In (space group I4/mmm) by PBE => electronic density of states near the Fermi level (within about 0.2 eV) 0.448 states/eV per atom, average vF 15.13 10⁵ m/s, polarization-averaged intraband plasma energy 10.75 eV, intraband plasma frequency ωp (E ∥ ab) 10.95 eV, intraband plasma frequency ωp (E ∥ c) 10.34 eV, directionally averaged resistivity–mean free path product 6.920 10⁻¹⁶ Ω m² [experiment: plasma energy = 10.9 eV (unrestricted Drude plus two-Lorentz fit)]
In2ScYN4 (space group I-4m2) by TPSS (remark: doubtful) => direction-averaged hole mass mh (harmonic mean) 0.829 m_0
RbBr (rubidium bromide) (space group Fm-3m), on the lattice of RbI by PBEsol => computed VBM–CBM gap 3.8 eV [experiment: unstrained RbBr (NaCl structure, Fm-3m): band gap = 7.2 eV]
Al5Ta3 (space group P4/mmm) by PBEsol => atomic volume 16 Å³ per atom
fluorite-type SrCl2 (space group Fm-3m), +1% biaxial strain in the (001) plane by PBE+D3(BJ) => computed VBM–CBM gap 5.3 eV [experiment: unstrained SrCl2 (Fm-3m): band gap = 7.5 eV]
zinc-blende ZnSe (space group F-43m), -2% biaxial strain in the (001) plane by PBEsol => Voigt–Reuss–Hill shear modulus 28.43 GPa, VRH-averaged elastic modulus E 75.24 GPa, energy difference ΔE with respect to the unstrained lattice 5.113 meV/atom, mean in-plane stress σ∥ (positive = tensile) -1.709 GPa, Poisson's ratio (Hill) 0.323 [experiment: unstrained ZnSe (F-43m): shear modulus = 28.5 GPa (polycrystal), Young's modulus = 67 GPa (polycrystal, standard CVD); unstrained ZnSe (sphalerite, F-43m): Poisson's ratio = 0.28 (CVD material)]
bcc tungsten, +1% biaxial strain in the (111) plane by r2SCAN => electronic density of states near the Fermi level (within about 0.2 eV) 0.390 states/eV per atom, average vF 8.366 10⁵ m/s, polarization-averaged intraband plasma energy 7.400 eV, intraband plasma frequency ωp (E ∥ ab) 7.364 eV, intraband plasma frequency ωp (E ∥ c) 7.472 eV, directionally averaged resistivity–mean free path product 9.077 10⁻¹⁶ Ω m² [experiment: W (Im-3m): product of resistivity and mean free path = 10.1 10⁻¹⁶ Ω m² (film, by Fuchs' model, Fuchs-Sondheimer fit of resistivity against thickness); unstrained W (Im-3m): plasma energy = 6.41 eV (Drude fit by eye to infrared optical constants), plasma energy = 7 eV (infrared surface-wave interferometry)]
Al3AsSb2 (space group P3m1), +3% uniaxial strain along [0001], other dimensions held by PET-OMAD-S (machine-learned potential) => energy difference ΔE with respect to the unstrained lattice 7.921 meV/atom, uniaxial stress σ (positive in tension) 3.096 GPa
wurtzite aluminum phosphide (space group P63mc) by PBEsol => ρ_calc 2.355 g cm⁻³, average nearest-neighbor distance ⟨dNN⟩ 2.365 angstrom, a-axis lattice constant 3.859 angstrom, c lattice constant 6.337 angstrom, mean P-site bond distance (CN = 4) 2.367 angstrom [experiment: AlP (cubic, F-43m): density = 2.4 g/cm³ (300 K)]
AlBN2 (space group R3m), -3% biaxial strain in the (11-20) plane by GW (G₀W₀@PBE) => computed direct band gap 5.479 eV
ordered Zr0.25Ti0.75N (space group Pm-3m) by r2SCAN => λe-ph 0.920, electron MFP at 300 K 2.867 nm
Ga3BP4 (space group P-43m) by LDA => direction-averaged hole mass mh (harmonic mean) 0.321 m_0
griceite (lithium fluoride), -0.5% biaxial strain in the (111) plane by PBEsol+D3(BJ) => atomic volume 8 Å³ per atom [experiment: unstrained LiF (Fm-3m): volume = 8.17 Å³/atom (diffraction)]
β-cristobalite silica (space group I-42d), +0.75% biaxial strain in the (001) plane by BKS (force field) (remark: doubtful) => atomic volume 17 Å³ per atom [experiment: unstrained SiO2 (P3121): volume = 12.56 Å³/atom (diffraction)]
Al4RhIr3 (space group Im-3m) by PBE => enthalpy of formation -0.9 eV per atom
ordered K1.75Li0.25S (space group P-43m) by PBEsol => electron effective mass 0.35 m_0
zincblende boron phosphide, +2.4% biaxial strain in the (001) plane by PBEsol => ρ_calc 2.894 g cm⁻³, average nearest-neighbor distance ⟨dNN⟩ 1.983 angstrom, shortest B nearest-neighbour distance 1.983 angstrom, longest B–neighbour distance in the first coordination sphere 1.983 angstrom, strain perpendicular to the (001) plane -1.137 % [experiment: unstrained BP (cubic, F-43m): density = 2.9 g/cm³ (298 K)]
HfSiC2 (space group R3m), -0.5% biaxial strain in the (0001) plane by LDA => atomic volume 13 Å³ per atom
rhombohedral YOF (space group R-3m) by r2SCAN => lowest q = 0 optical phonon frequency ν_opt (minus sign if imaginary) 137.7 cm⁻¹
PdBe5 (space group F-43m) by PBEsol => Poisson's ratio (Hill) 0.151, speed of sound (longitudinal, polycrystalline) 8.452 km/s, polycrystalline shear wave velocity 5.420 km/s, Debye temperature ΘD from the average sound velocity 858.9 K
delta-TiH2 (space group Fm-3m) by PET-OMAD-S (machine-learned potential) => atomic volume 7 Å³ per atom [experiment: volume = 7.42 Å³/atom (diffraction)]
PtS (space group P42/mmc), +0.5% uniaxial strain along [001] by GFN1-xTB (tight binding) (remark: doubtful: it relaxed to a cell whose proportions differ from the given one's by over 8%) => computed VBM–CBM gap 0.0 eV [experiment: unstrained PtS (P42/mmc): optical gap = 0.8 eV (298 K)]
NbW3 (space group Pm-3m), on the lattice of NbIr3 by PET-OMAD-S (machine-learned potential) => elastic stiffness coefficient c11 162.8 GPa, elastic stiffness coefficient c12 499.7 GPa, elastic stiffness coefficient c44 -62.27 GPa
CaAuP (space group F-43m) by PET-OMAD-S (machine-learned potential) (remark: doubtful: the cell is unstable against strain in DFT) => elastic stiffness coefficient c11 94.45 GPa, elastic stiffness coefficient c12 65.66 GPa, elastic stiffness coefficient c44 -24.34 GPa